Simulation summary

Compound, Symmetry, Case, Theory, Remark, Result, lab value
rhombohedral BiFeO3, -, -, DFT-PBE, not the ground state, volume 12 Å³ per atom, "volume = 12.47 Å³/atom (295 K, diffraction)"
Hf6ZrInN8, I4/mmm, "neutral Hf vacancy, 32-atom cell", DFT-PBEsol, -, mean outward shift of the defect site's first shell of neighbours 0.066 Å; largest shift of a host atom 0.083 Å, -